Calculated properties

Calculations on Sr2RuNbO6 (Fm-3m) with SCAN yield a net magnetic moment of 0.00 μB/atom. With DFT-LDA, we obtain for Ti2AgAu (P2/m) (2 + 2 superlattice) (remark: doubtful: the result may owe much to the strain of another method's geometry) a net magnetic moment of 0.28 μB/atom. Calculations on MnSeS (P-3m1) (4 + 4 superlattice) with r²SCAN+rVV10 yield a net magnetic moment of 1.00 μB/atom. Calculations on Co4PtNi (P6/mmm) with DFT (r2SCAN) yield a net magnetic moment of 1.50 μB/atom. With DFT (PBEsol), we obtain for Mo2Ni3Pt3 (R-3m) (1 + 1 superlattice) (remark: doubtful) a net magnetic moment of 0.26 μB/atom. With DFT (r2SCAN), we obtain for BaMg2Co (Cmcm) a net magnetic moment of 0.34 μB/atom. Calculations on V2FeRu (P4/mmm) (1 + 1 superlattice) with DFT (r2SCAN) yield a net magnetic moment of 0.40 μB/atom. With hybrid DFT (HSE06), we obtain for Ti4Cu3Ni3 (Cmmm) (1 + 1 superlattice) a net magnetic moment of 0.10 μB/atom. With MS2, we obtain for Ir2Co2SiGe (P4mm) (1 + 1 superlattice) (remark: doubtful: the cells may be in different spin or electronic states, so their differences needn't come from the stated change) a net magnetic moment of 0.48 μB/atom. With r²SCAN+rVV10, we obtain for a 2D slab of MnSeTe (two layers, parallel, Se over Mn) a net magnetic moment of 1.04 μB/atom. With AM05, we obtain for CoPd3 (I4/mmm) a net magnetic moment of 0.73 μB/atom. In experiments on CoPd3 (alloy, Fm-3m), the saturation moment per atom is 0.85 μB (magnetic induction). Calculations on ErPS4 (I4_1/amd) with r²SCAN0 yield a net magnetic moment of 0.50 μB/atom. With TM, we obtain for Ta4MoWFe2 (P4/mmm) (1 + 1 superlattice) a net magnetic moment of 0.16 μB/atom. Calculations on NpGa2 (P6/mmm) with DFT-LDA yield a net magnetic moment of 1.11 μB/atom. Calculations on Cr3Fe3N2 (P321) (1 + 1 superlattice) with DFT (r2SCAN) yield a net magnetic moment of 1.86 μB/atom. With LAK, we obtain for CdNiSn2N4 (I-4) (1 + 1 superlattice) a net magnetic moment of 0.25 μB/atom.